Calculated properties

MgZrAs2Se6 [Pc]
functional: r2SCAN+rVV10
density: 5.09 g/cc
formation energy ΔEcp relative to the most competing phases: 34 meV atom⁻¹
E_coh: 3.82 eV/atom

GeNb2O7 [P-1]
functional: r2SCAN+rVV10
heat of formation: -2.59 eV/atom

Mn5(HAsO4)2(AsO4)2·4H2O [C2/c]
functional: r2SCAN+U
magnetization M: 0.13 μ_B/atom

Fe2CoIr3 [Cmmm]
functional: DFT-r2SCAN
magnetization M: 0.00 μ_B/atom

LaYCo2C2 [P42/mcm]
functional: DFT-r2SCAN
shear modulus of elasticity: 46 GPa
elastic modulus: 123 GPa

HTB-FeF3 [Cmcm]
functional: r2SCAN+U
density: 3.15 g/cc
formation energy ΔEcp relative to the most competing phases: 16 meV atom⁻¹
observed: FeF3 (hexagonal): density 3.52 g/cm³

ZnGa2S4 [Imma], (013) surface plane
functional: DFT-r2SCAN
remark: perhaps lowered by a distortion
surface energy: 0.10 J/m²

spinel ZnAl2Se4
functional: DFT-r2SCAN
shear modulus of elasticity: 39 GPa
elastic modulus: 100 GPa

BaSrCa2Si2 [Pmn21]
functional: SCAN
density: 3.19 g/cc

SrLa2CoO6 [Cmmm]
functional: r2SCAN+U
density: 5.52 g/cc
formation energy ΔEcp relative to the most competing phases: 43 meV atom⁻¹

NdAlBi2 [P-1]
functional: r2SCAN+rVV10
heat of formation: -0.56 eV/atom

Cu3HfO5 [Cm]
functional: DFT-r2SCAN
calculated Eg: 0.72 eV

Cd3TeO5 [P21]
functional: r2SCAN+rVV10
density: 7.29 g/cc
formation energy ΔEcp relative to the most competing phases: 52 meV atom⁻¹
E_coh: 3.57 eV/atom

ZnGaTe2I [C2221]
functional: DFT-HSE06
calculated smallest direct gap: 1.89 eV
calculated band gap with SOC: 1.61 eV

GdInO2 [Pmmn]
functional: DFT-r2SCAN
magnetization M: 0.00 μ_B/atom

MoCrSi4 [Cmmm]
functional: DFT-r2SCAN
shear modulus of elasticity: 187 GPa
elastic modulus: 434 GPa

ScGeS3 [R-3]
functional: r2SCAN+rVV10
density: 3.27 g/cc
formation energy ΔEcp relative to the most competing phases: 48 meV atom⁻¹
E_coh: 4.72 eV/atom

KP3I4 [P21/c]
functional: r2SCAN+rVV10
density: 3.75 g/cc
formation energy ΔEcp relative to the most competing phases: 45 meV atom⁻¹
E_coh: 2.59 eV/atom

La2Ni2Se5 [Pbam]
functional: r2SCAN+rVV10
mean atomic volume: 22.8 A^3/atom

Cu2O(SO4) [Fddd]
functional: DFT-HSE06
average altermagnetic splitting ⟨ΔE⟩ from HSE06: 0.079 eV

PtHf2S5 [C2/m]
functional: r2SCAN+rVV10
mean atomic volume: 21.3 A^3/atom

half-Heusler LiCdP [F-43m]
functional: DFT-r2SCAN
magnetization M: 0.00 μ_B/atom

GeMo2N4 [Amm2]
functional: DFT-r2SCAN
magnetization M: 0.00 μ_B/atom

LiBe4H3(BH4)6 [P-4]
functional: DFT-r2SCAN
calculated Eg: 5.63 eV

WRuSi [Pnma]
functional: DFT-r2SCAN
magnetization M: 0.00 μ_B/atom

MgZr2O2N2 [F-43m]
functional: DFT-r2SCAN
heat of formation: -2.44 eV/atom

BaPd3Si5 [Amm2]
functional: DFT-r2SCAN
density: 5.85 g/cc
formation energy ΔEcp relative to the most competing phases: 206 meV atom⁻¹
E_coh: 4.52 eV/atom
N(EF): 0.46 per eV per atom

Sc2FeCo [I4/mmm]
functional: DFT-r2SCAN
mean atomic volume: 16.1 A^3/atom

orthorhombic perovskite BiInO3 [Pna21]
functional: DFT-r2SCAN
mean atomic volume: 14.2 A^3/atom
observed: volume 13.99 Å³/atom (diffraction)

Mn3FeBe2B4 [Amm2], double counting: fixed, bands: pbesol, kelvin: 600
functional: PBEsol+DMFT at 600 K with a fixed double counting
magnetic-ion share of the DMFT DOS at the gap edge where that share is smaller (0 if gapless or if a wide band sets the gap): 0.00 %

Cu3ScO3 [P2/c]
functional: DFT-r2SCAN
heat of formation: -1.62 eV/atom

NaNiO2 [C2/c]
functional: r2SCAN+U
density: 4.83 g/cc
observed: NaNiO2 (monoclinic low-temperature form, C2/m): density 4.72 g/cm³